Calculated properties

rock-salt SrO [Fm-3m], +0.75% biaxial strain in the (001) plane by PBEsol (remark: without LO-TO splitting) -> top optical phonon 217 cm⁻¹ [experiment: unstrained SrO (Fm-3m): highest zone-centre phonon 224.2 cm⁻¹ (TO mode)]
rhombohedral CsBiSe₂ [R3̄m] by PET-OMAD-S (machine-learned potential) (remark: without LO-TO splitting) -> top optical phonon 147 cm⁻¹
trigonal Zn₂SSe [P3m1], (0001) in-plane biaxial strain of +0.8% by PBEsol (remark: without LO-TO splitting) -> top optical phonon 301 cm⁻¹
hexagonal Hf₃MoN₄ [P6̄m2] by r²SCAN (remark: without LO-TO splitting) -> top optical phonon 620 cm⁻¹